## Li1 Nb1 O6 Rb1 Ta1 (R3m, #160)
HSE06@PBE results
calculated direct band gap: 4.253 eV

## Ge1 O3 Ti1 (P4mm, #99)
rev-vdW-DF2 results
calculated direct band gap: 2.671 eV

## O6 Sc1 Ta1 Ti1 (P4_2nm, #102)
HSE06 results
calculated direct band gap: 3.827 eV

## α-cesium lead iodide
HSE06@PBE results
calculated direct band gap: 1.863 eV

## Al2 B1 In3 N6 (P31m, #157)
GW (G0W0 from PBE) results
calculated direct band gap: 1.432 eV

## wurtzite CdS (P63mc), -0.8% biaxial strain in the (0001) plane
HSE06@PBE results
calculated direct band gap: 1.983 eV
experiment: unstrained CdS (P63mc): band gap = 2.58 eV (at 1.3 K)

## S5 Se3 Sn4 (Cm, #8)
HSE06@PBE results
calculated direct band gap: 1.300 eV
experiment: SnS1.25Se0.75 (alloy, P-3m1): optical gap = 1.71 eV (300 K, piezoreflectance)

## Ge3 N8 Si3 (Pm, #6)
HSE06@PBE results
calculated direct band gap: 4.970 eV

## sodium yttrium fluoride (R-3m, #166)
HSE06@PBE results
calculated direct band gap: 8.835 eV

## molybdenum diselenide, two-dimensional structure, +1.5% biaxial strain in its plane
r2SCAN results
calculated direct band gap: 1.379 eV

## O6 Pb1 Sn1 Sr1 Ti1 (R3m, #160)
PBE results
calculated direct band gap: 2.913 eV

## strontiofluorite (strontium fluoride)
WC results
calculated direct band gap: 7.205 eV

## Ca1 La2 Se4 (I-42d, #122), on the lattice of CaLa2S4
PBEsol results
calculated direct band gap: 1.510 eV

## Br3 Cl1 O10 Pb6 W2 (Amm2, #38), +1% uniaxial strain along [001]
HSE06@PBE results
calculated direct band gap: 3.929 eV

## CdZn2Te3 (P3m1), +1% uniaxial strain along [1-100]
PBE results
calculated direct band gap: 0.681 eV

## Ga2 La1 Lu1 O6 (I-42m, #121)
PBEsol results
calculated direct band gap: 3.837 eV

## HgZnS2 (P63mc), +2.25% shear strain between [1-100] and [0001]
HSE06@PBE results
calculated direct band gap: 1.404 eV

## CdSc2S4 (I-4)
PBE0 results
calculated direct band gap: 4.587 eV
experiment: CdSc2S4 (spinel, Fd-3m): optical gap = 2.3 eV (optical absorption)

## spinel MgGa2O4 (Fd-3m), at 10 GPa
HSE06@PBE results
calculated direct band gap: 5.479 eV

## O3-NaCoO2 (R-3m)
TASK results
remark: doubtful: the result may have an error that comes from the set-up or the analysis
calculated direct band gap: 1.846 eV

## cubic perovskite lead metastannate
rVV10 results
calculated direct band gap: 1.892 eV
experiment: PbSnO3 (Fd-3m): band gap = 2.8 eV (powder, UV-vis diffuse reflectance)

## stannite-type Cu2ZnGeTe4
HSE06 results
calculated direct band gap: 0.508 eV

## Al2 Ga1 N3 (Cm, #8), +3% uniaxial strain along [100]
PBE+D4 results
calculated direct band gap: 3.012 eV
experiment: Al2 Ga1 N3 (alloy, P63mc): band gap = 4.87 eV (film, optical transmittance and reflectance)

## Ge2 N8 Si1 Sn3 (Pm, #6), -1.5% uniaxial strain along [100]
HSE06@PBE results
calculated direct band gap: 2.048 eV

## Zr2Se3S (Cm)
PBE0@PBE results
calculated direct band gap: 1.521 eV

## moissanite-6H (silicon carbide)
HSE06@PBE results
calculated direct band gap: 4.182 eV
experiment: SiC (3C, F-43m): smallest direct gap = 6.0 eV (298 K)

## Li1 Mg14 O16 Sb1 (P4/mmm, #123)
PBEsol results
calculated direct band gap: 1.467 eV

## Ga2TeSe (P-6m2), +1% uniaxial strain along [11-20]
HSE06 results
calculated direct band gap: 0.807 eV
experiment: GaTe0.5Se0.5 (alloy, monoclinic, C2/m): band gap = 1.8 eV (nanostructure, photoluminescence)

## KHgBr3 (R-3c)
vdW-DF-cx results
calculated direct band gap: 0.189 eV

## Mg1 O2 Zn1 (P3m1, #156)
PBEsol results
calculated direct band gap: 1.501 eV
experiment: Mg1 O2 Zn1 (alloy, P63mc): band gap = 4.5 eV (film)

## Ba2SrZr3O9 (Cmmm), at 5 GPa
r2SCAN results
calculated direct band gap: 4.050 eV

## Pb3 Se2 Sn1 Te2 (Pm, #6)
HSE06@PBE results
remark: doubtful: the step to a band edge, which was taken from another method's bands, may not hold here
calculated direct band gap: 0.578 eV